Q: What does r²SCAN give for V6Mo5Fe (space group Immm, no. 71)?
A: The nearest neighbours (V–Mo) is 2.59 Å and the nearest neighbours (V–Fe) is 2.62 Å.

Q: What does r²SCAN give for Ti2Se3 (space group R-3c, no. 167)?
A: The mean Bader basin volume (Ti) is 10.4 Å³ and the mean Bader basin volume (Se) is 28.0 Å³.

Q: What does r²SCAN shifted to the HSE06 gap give for SrAg2GeO4 (space group I222, no. 23)?
A: The refractive index at 589 nm (along a) is 2.11, the refractive index at 589 nm (along b) is 2.18 and the refractive index at 589 nm (along c) is 2.11.

Q: What does r²SCAN+U give for BiCr2GeO8 (space group Cmmm)?
A: The site moments (Cr) is 2.18 μB.

Q: What does r²SCAN give for Ca3AgSn12 (space group P4/mmm, no. 123)?
A: The volume is 26.3 Å³ per atom.

Experiment gives CaO (lime, Fm-3m) a bulk modulus of 105.9 GPa (adiabatic, ultrasonic).
Task: estimate the r²SCAN result for CaO (space group P63/mmc, no. 194).
Answer: bulk modulus 94 GPa

Task: estimate the r²SCAN+rVV10 shifted to the HSE06 gap result for C10H12Br4CuN2 (space group C2/c, no. 15).
Answer: refractive index at 589 nm (at 42° from c) 1.81, refractive index at 589 nm (along b) 1.97 and refractive index at 589 nm (at 35° from a) 1.99

Task: estimate the r²SCAN result for Cu5Au2Al2 (space group C2/m, no. 12).
Answer: permittivity at 633 nm (ε1) -14 and permittivity at 633 nm (ε2) 14

Q: What does r²SCAN+U give for Ba2MnUO6 (space group Fm-3m)?
A: The magnetisation is 0.38 T.

Q: What does r²SCAN give for La2Ir4InGa3 (space group P-4m2, no. 115)?
A: The electrons per atom (filled shells, La 5d) is 1.9, the band centre from the Fermi level (filled shells, La 5d) is -2.94 eV, the electrons per atom (filled shells, La 4f) is 0.2, the band centre from the Fermi level (filled shells, La 4f) is -1.98 eV, the electrons per atom (filled shells, Ir 5d) is 8.1 and the band centre from the Fermi level (filled shells, Ir 5d) is -2.53 eV.

Q: What does r²SCAN+rVV10 give for Ti3VS8 (space group R-3m, no. 166)?
A: The mean Bader charge (Ti) is 1.84 e, the mean Bader charge (V) is 1.62 e and the mean Bader charge (S) is -0.89 e.

Q: What does r²SCAN give for Au5Zn3 (space group Cmmm, no. 65)?
A: The unscreened plasma energy of free electrons is 7.71 eV, the least unscreened plasma energy over polarisations is 7.21 eV, the plasmonic quality −ε1/ε2 at 633 nm is 1.4, the sunlight absorbed by an opaque piece is 21 %, the daylight through a 10 nm film is 33 % and the width of hyperbolic range is 0.00 eV.

Task: estimate the r²SCAN result for PtAs (space group P-3m1, no. 164) (remark: metallic, and in good metals electrons carry most of the heat).
Answer: electronic thermal conductivity by Wiedemann Franz at 300 K 78 W/(m K), bulk over shear modulus 3.94, longitudinal sound speed 3.91 km/s, transverse sound speed 1.70 km/s, mean sound speed 1.92 km/s, Debye temperature 213 K and minimum lattice thermal conductivity 0.56 W/(m K)

Q: What does r²SCAN give for KLiBeO2 (space group C2/c, no. 15)?
A: The formation energy is -2.19 eV per atom.

Q: What does r²SCAN+U shifted to the HSE06 gap give for Ba2La2MnW2O12 (space group R-3m, no. 166)?
A: The refractive index at long wavelengths is 2.20, the electronic permittivity is 4.85, the refractive index at 589 nm is 2.32, the birefringence at long wavelengths is 0.085, the birefringence at 589 nm is 0.137 and the onset of direct absorption at 1 per μm is 2.62 eV.

Task: estimate the r²SCAN result for La6Zn5Bi (space group Cmmm, no. 65).
Answer: states at the Fermi level 0.70 per eV per atom

Task: estimate the r²SCAN result for La8Mg2In (space group C2/m, no. 12).
Answer: reflectance (450 nm) 65 %, reflectance (550 nm) 67 %, reflectance (633 nm) 67 % and reflectance (650 nm) 67 %

Task: estimate the r²SCAN result for Ti4WGa3 (space group I4/mmm, no. 139).
Answer: nearest neighbours (Ti–Ga) 2.68 Å and nearest neighbours (Ti–W) 2.71 Å

Q: What does r²SCAN give for IrCu2 (space group P-3m1, no. 164)?
A: The states at Fermi level with spin-orbit coupling is 0.79 per eV per atom and the cohesive energy with spin-orbit coupling is 4.68 eV/atom.

Task: estimate the r²SCAN+rVV10 result for Tl2USnSe4 (space group P2/m).
Answer: mean electron effective mass 1.80 electron masses

Experimentally, Li2HfTeO6 (R3) has a band gap of 3.98 eV (powder).
Q: What does r²SCAN give for Li2HfTeO6 (space group R3, no. 146)?
A: The calculated least direct gap is 4.33 eV and the calculated band gap with spin-orbit coupling is 3.96 eV.

Q: What does r²SCAN+U shifted to the HSE06 gap give for Y3Ti3O8Se2 (space group P21/m, no. 11)?
A: The refractive index at 589 nm (at 20° from c) is 2.39, the refractive index at 589 nm (along b) is 2.49 and the refractive index at 589 nm (at 40° from a) is 2.72.

Task: estimate the r²SCAN result for RhAuZn6 (space group Fmmm).
Answer: colour CIELAB (L*) 84, colour CIELAB (a*) 0.00, colour CIELAB (b*) 3 and colour CIELAB (C*) 3

Task: estimate the r²SCAN result for Y7Ir2S2 (space group Imm2, no. 44).
Answer: resistivity times mean free path along worst axis 134 ×10⁻¹⁶ Ω m²

Q: What does HSE06 give for Ra3ThS7 (space group Imm2, no. 44)?
A: The calculated band gap is 2.92 eV.

Task: estimate the r²SCAN result for the 193Ir nuclear gamma resonance (NGR) spectrum of Ca3LaIr (space group C2/m, no. 12).
Answer: isomer shift against Ir metal (Ir) 2.73 mm/s

Task: estimate the HSE06 result for La2MnRhO6 (space group C2/m, no. 12).
Answer: calculated band gap 1.67 eV

Task: estimate the r²SCAN+rVV10 shifted to the HSE06 gap result for C17H18N2O (space group P-1).
Answer: refractive index at 589 nm (nearly perpendicular to the ab plane) 1.70, refractive index at 589 nm (at 9° from b) 1.96 and refractive index at 589 nm (at 24° from a) 1.99

Q: What does r²SCAN give for Y2ZrAs3 (space group I4/mmm, no. 139)?
A: The field gradient Vzz (Y) is 1.83 ×10²¹ V/m², the field gradient's asymmetry (Y) is 0.00, the field gradient Vzz (Zr) is -5.14 ×10²¹ V/m², the field gradient's asymmetry (Zr) is 0.00, the quadrupole coupling size (Zr) is 21.9 MHz and the highest NQR line (Zr) is 6.56 MHz.

Q: What does r²SCAN+U give for MgCrF6 (space group R-3)?
A: The net magnetic moment is 0.25 μB per atom.

Task: estimate the r²SCAN result for La2Ag3ZnSn4 (space group P-4m2, no. 115).
Answer: reflectance (450 nm) 56 %, reflectance (550 nm) 54 %, reflectance (633 nm) 56 % and reflectance (650 nm) 56 %

Q: What does r²SCAN+rVV10 give for C6H12N2S2 (space group P21/c, no. 14)?
A: The bulk over shear modulus is 2.02, the longitudinal sound speed is 4.04 km/s, the transverse sound speed is 2.21 km/s, the mean sound speed is 2.46 km/s, the Debye temperature is 354 K and the minimum lattice thermal conductivity is 1.1 W/(m K).